Simulation summary

When SrCrO4 (P21/c) is measured, the band gap is 2.44 eV (powder, UV-visible diffuse reflectance).
Q: What does HSE06 hybrid DFT give for monoclinic SrCrO₄?
A: The computed VBM–CBM gap is 4.28 eV.